First-principles data

ordered FeGe$_{0.25}$Si$_{0.75}$ (R3) was studied in PET-OMat-S (machine-learned potential), where its B$_{0}$ equals 197 GPa.
Li6 O8 Si1 W1 (Pm) was studied in PET-OMAD-S (machine-learned potential), where its B$_{0}$ equals 64 GPa.
Te5 Tl2 (I4/m) was studied in RPBE, where its B$_{0}$ equals 10 GPa.
As1 In3 P1 Sb1 (P3m1) was studied in DFT (PBEsol), where its B$_{0}$ equals 53 GPa.
Ga3 P2 Sb1 (I-4m2) was studied in PET-OMat-S (machine-learned potential), where its B$_{0}$ equals 62 GPa.
Within MACE-MPA-0+D3(BJ) (machine-learned potential), Al2PAs (R3m) (on the lattice of Ga2PAs) is found to have a B$_{0}$ of 94 GPa.
ordered HfS$_{0.5}$Se$_{1.5}$ (P3m1) was studied in MACE-MPA-0+D3(BJ) (machine-learned potential), where its B$_{0}$ equals 34 GPa.
As2 Ga3 Sb1 (P3m1) was studied in PET-OMat-S (machine-learned potential), where its B$_{0}$ equals 52 GPa.
Ag3 Br2 I1 (P-3m1) was studied in RPBE, where its B$_{0}$ equals 28 GPa.
Within DFT (PBEsol), LaIn3 (Pm-3m) is found to have a B$_{0}$ of 59 GPa.
Within DFT (LDA), In2 N1 P1 (P-4m2) is found to have a B$_{0}$ of 98 GPa.
Within r2SCAN+rVV10, hexagonal diamond Si (P63/mmc) is found to have a B$_{0}$ of 99 GPa. In experiments on Si (diamond, Fd-3m), the bulk modulus is 99 GPa.
Rb2LiBiCl6 (P4/mmm) was studied in PET-OMat-S (machine-learned potential), where its B$_{0}$ equals 17 GPa.
Ga5P2As2Sb (I-4m2) was studied in DFT (PBEsol), where its B$_{0}$ equals 70 GPa.
Within PET-MAD-S 1.6 (machine-learned potential), Al2 In1 (P-3m1) is found to have a B$_{0}$ of 66 GPa.
L12 Pt3In (Pm-3m) was studied in DFT (r2SCAN), where its B$_{0}$ equals 221 GPa.
Within MACE-MPA-0 (machine-learned potential), ordered Ga$_{0.75}$Al$_{0.25}$N (P3m1) is found to have a B$_{0}$ of 160 GPa.
Within DFT (LDA), L12 YIn$_{3}$ is found to have a B$_{0}$ of 69 GPa.
Within DFT (PBE), ScHF (F-43m) is found to have a B$_{0}$ of 96 GPa.
Within DFT (PBE), hcp Ru (P6$_{3}$/mmc) (at a pressure of 4 GPa) is found to have a B$_{0}$ of 337 GPa. In experiments on Ru (P63/mmc) at ambient pressure, the bulk modulus is 321 GPa.
Mo (Im-3m) was studied in DFT (LDA), where its B$_{0}$ equals 302 GPa. In experiments on it, the bulk modulus is 261.2 GPa (bcc, polycrystal, 298 K).
Within MACE-MPA-0 (machine-learned potential), Co2 Ru1 Si6 (P-3m1) is found to have a B$_{0}$ of 173 GPa.
Al2 Bi1 O6 Sc1 (R3) was studied in PET-OMat-S (machine-learned potential), where its B$_{0}$ equals 159 GPa.
wurtzite CdTe (optimized starting from the Cmc2_1 phase) was studied in bond-order (force field), where its B$_{0}$ equals 37 GPa. Experiment gives CdTe (cubic, F-43m) a bulk modulus of 42.4 GPa (298 K).
C5 Ge1 Si4 Sn2 (Cm) was studied in DFT (PBEsol), where its B$_{0}$ equals 153 GPa.
ordered ZrS$_{1.5}$Se$_{0.5}$ (P3m1) was studied in PET-OMAD-S+D3(BJ) (machine-learned potential), where its B$_{0}$ equals 47 GPa.
Within MACE-MPA-0 (machine-learned potential), BVSi2 (R3m) is found to have a B$_{0}$ of 147 GPa.
Cs1 O6 Te2 (R-3m) was studied in MACE-MPA-0 (machine-learned potential) (remark: doubtful), where its B$_{0}$ equals 108 GPa.
CdCu2O3 (P3m1) was studied in PET-OMat-S (machine-learned potential), where its B$_{0}$ equals 110 GPa.
Within PET-MAD-S 1.6 (machine-learned potential), Pb1 Si6 Sn1 (R3m) is found to have a B$_{0}$ of 69 GPa.
Within GFN1-xTB (tight binding), wurtzite AlP is found to have a B$_{0}$ of 69 GPa. As measured, AlP (F-43m) has a bulk modulus of 95 GPa.
cubic ScN was studied in DFT (r2SCAN), where its B$_{0}$ equals 214 GPa. Experimentally, it has a bulk modulus of 221 GPa (powder, synchrotron XRD in a diamond anvil cell to 53.9 GPa).